formula & space group & system & theory & remark & result & lab value \\
\hline
ordered In0.2Ga0.2Al0.6Sb & R3m & (11-20) face, 8.8 Å slab & r²SCAN & - & calculated smallest direct gap 1.411 eV & - \\
WGe2 (tungsten digermanide) & I4/mmm & substitutional nickel impurity at the germanium site, 5.56% Ni-doped & r²SCAN & - & lattice constant a 3.304 Å; lattice constant c 8.208 Å; mean distance from the doped site to its 10 nearest neighbours 2.661 Å; change in volume per atom -0.789 % & - \\
ordered Ta0.25Nb0.75Al3 & P2/m & substitutional gallium impurity at the aluminum site (site 1 of 6), 1 out of 24 & r2SCAN-L & doubtful: it includes the strain energy of another functional's geometry & substitution energy 0.17 eV & - \\
MgZn2SSe2 & I-4m2 & (100) face, 4.0 Å slab & r²SCAN & - & surface energy 0.40 J/m² & - \\
Ga5P2Sb3 & Imm2 & - & r2SCAN+D3(BJ)-ATM & - & formation energy -0.29 eV per atom & - \\
intermetallic Ta3Mo & P21/m & (010) face, 6.9 Å slab & PBEsol+DMFT & - & largest lasting moment of a d shell in the paramagnet 0.113 μB; largest instantaneous moment of a d shell 1.768 μB; mass enhancement of the quasiparticles 1.029 & - \\
CsLiCdTe2 (cesium lithium cadmium telluride) & I-4m2 & - & r²SCAN & - & volume 34.5 Å³ per atom & - \\
Pt3SeS5 & - & substitutional aluminum impurity at the platinum site (next to 6 S) in a sheet, 1 out of 9 & HSE06 & doubtful: it includes the strain energy of another functional's geometry & substitution energy -0.47 eV & - \\
FeTeO3F & P21/c & (001) face, 12.3 Å slab & HSE12s & not the ground state & calculated band gap 3.20 eV & - \\
YPt4GaAl2 & R-3m & - & r²SCAN & - & density of states within about 0.4 eV of the Fermi level 0.213 states/eV per atom & - \\
inverse trirutile WV2O6 & - & (001) face, 8.6 Å slab & HSE06 & - & magnetic moment 0.44 μB per atom & - \\
MgNiSi (magnesium nickel silicide) & P4/nmm & - & r²SCAN & - & density of states within about 0.4 eV of the Fermi level 0.512 states/eV per atom & - \\
intermetallic Hf3Pd2In3 & P-62m & (10-10) face, 6.4 Å slab & r²SCAN & - & mean distance to the nearest neighbour 2.729 Å; distance between the film's outermost nuclei 4.776 Å; shortest distance between two atoms 2.679 Å & - \\
Cu3PS4 & Pmn21 & - & LDA & - & calculated widest gap near the Fermi level 1.123 eV; calculated gap between filled and empty levels 1.123 eV & - \\
intermetallic ScZrTiAl & P4/nmm & (100) face, 4.2 Å slab & HSE06 & - & work function 3.22 eV & - \\
Sc6ZnSe5 & C2/m & neutral Se vacancy (site 1 of 3), 36-atom cell, from the pure elements & LDA & doubtful: it includes the strain energy of another functional's geometry & formation energy 4.53 eV & - \\
Rb2PdH2 (rubidium palladium hydride) & I4/mmm & - & r²SCAN & - & formation energy -0.29 eV per atom & - \\
TaRuCu2 & I4/mmm & (100) surface, 3.6 Å film & r²SCAN & - & density of states within about 0.2 eV of the Fermi level 0.649 states/eV per atom & - \\
Rb2KOCl & Cmcm & (110) surface, 7.9 Å film & HSE12s & - & calculated smallest direct gap 1.690 eV & - \\
PbGe3 & P-4m2 & neutral Ge-on-Pb antisite, 32-atom cell & PBEsol & - & density of states within about 0.4 eV of the Fermi level 0.129 states/eV per atom & - \\
MnI2O6 & P21 & - & HSE06 & not the ground state & calculated widest gap near the Fermi level 3.293 eV; calculated gap between filled and empty levels 3.293 eV; largest spin moment on one atom 4.572 μB & ordered moment 4.47 μB (for Mn, 1.6 K, neutron powder diffraction) \\
intermetallic Ca3Mg7Zn2 & R-3m & substitutional gold impurity at the zinc site, 1 out of 8 & OFR2 & doubtful: it includes the strain energy of another functional's geometry & substitution energy -1.10 eV & - \\
RuB (ruthenium monoboride) & I41md & (110) face, 7.0 Å slab & WC & doubtful: it includes the strain energy of another functional's geometry & surface energy 3.02 J/m² & - \\
tetragonal double perovskite strontium zinc tungstate & - & (100) face, 11.1 Å slab & vdW-DF3-opt1 & - & electron affinity 3.14 eV & - \\
SiCO4 & P1 & - & SevenNet-0 (machine-learned potential) & - & volume 12.3 Å³ per atom & - \\
SnSiGeSe6 & C2 & - & PBEsol+D3(BJ) & doubtful & hole mass (harmonic mean over directions) 1.020 m_e & - \\
La3CSb & P63/mmc & - & PBEsol & - & formation energy -0.64 eV per atom & - \\
In5NP3As & Cm & - & PBEsol & - & elastic Debye temperature 285.2 K & - \\
Ba3SrCu2As2O2 & Pm & - & AM05 & doubtful: it includes the strain energy of another functional's geometry & formation energy -1.36 eV per atom & - \\
SrBiF5 (strontium bismuth fluoride) & C2/c & - & PBEsol & - & formation energy -3.07 eV per atom & - \\
intermetallic FePd6Al & P4/mmm & substitutional lead impurity at the aluminum site, 1 out of 4 & r²SCAN & - & lattice constant a 5.499 Å; lattice constant c 3.902 Å; mean distance from the doped site to its 12 nearest neighbours 2.831 Å; change in volume per atom 2.133 % & - \\
La4Ti3O12 (lanthanum titanium oxide) & R-3 & substitutional tellurium impurity at the titanium site (site 1 of 2), 1 out of 6 & r²SCAN & - & substitution energy 8.98 eV & - \\